compound & symmetry & system & experiment & functional & computed Eg^dir [eV] \\
\hline
ordered In₀.₅Ga₀.₅Se & R3m & free-standing 2D crystal, 1L nanosheet & - & HSE06@PBE & 2.466 \\
PbI2 & P63mc & - & band gap 2.54 eV (4-layer polytype, 1.5 K) & r²SCAN+rVV10 & 2.540 \\